Calculated properties

PET-MAD-S 1.6+D3(BJ) (machine-learned potential) gives GaTe (R3m) a volume of 30.3 Å³/atom. As measured, GaTe (C2/m) has a volume of 29.94 Å³/atom (diffraction). r²SCAN predicts that HfMoCN (P3m1) has a volume of 11.2 Å³/atom. GGA-PBEsol predicts that Y₂In (P6₃/mmc) has a volume of 27.1 Å³/atom. As measured, Y2In (P63/mmc) has a volume of 28.26 Å³/atom (diffraction). PET-OMat-S (machine-learned potential) gives Cd₂NF (R-3m) a volume of 15.3 Å³/atom. r²SCAN predicts that NiNbO4 (P2/c) has a volume of 10.3 Å³/atom. PET-OMat-S (machine-learned potential) predicts that BaCr₂As₂ (I4/mmm) (remark: not the ground state) has a volume of 22.1 Å³/atom. GGA-PBE gives C15 LaAl₂ a volume of 22.5 Å³/atom. MACE-MPA-0 (machine-learned potential) predicts that hcp Zn (P6₃/mmc) has a volume of 15.2 Å³/atom. When Zn (P63/mmc) is measured, the volume is 15.21 Å³/atom (diffraction).